Calculated properties

Crystal  Space group  Theory  Remark  Theoretical bandgap [eV]  experiment
CuZn₁₀InS₁₂  P31m, No. 157  r2SCANh  -  1.54  -
La5Te3  P63/mcm  r2SCAN+rVV10  -  0.00  -
SrPbAlTaO₆  F-43m, No. 216  HSE06  -  4.65  -
ZrNb₂Cl₆  P-1, No. 2  r2SCAN+rVV10  -  1.06  -
BeSe  R3m, No. 160  r2SCAN  -  3.63  BeSe (F-43m): band gap = 4.2 eV
In₄SnTe₄  Pa-3, No. 205  HSE06  -  1.37  -
KAgY₂F₈  P2₁/m, No. 11  HSE06  -  5.67  -
LaRhGe  P4/nmm, No. 129  r2SCAN  -  0.00  -
Pb₃Pt₂Sn₅O₂₀  Cmmm, No. 65  HSEsol  -  1.64  -
La₃Tl  Pm-3n, No. 223  LDA  -  0.00  La3Tl (L1_2, AuCu3 type, Pm-3m): band gap = 0 eV (a metal, no gap)
In₂SbAs  P2₁2₁2₁, No. 19  r2SCAN+rVV10  -  0.43  InAs0.50Sb0.50 (alloy, zinc blende, F-43m): band gap = 0.11 eV (film, 5 K, magneto-infrared transmission)
HoCuZn₂O₄  P-3m1, No. 164  HSE06  4f levels left out  2.89  -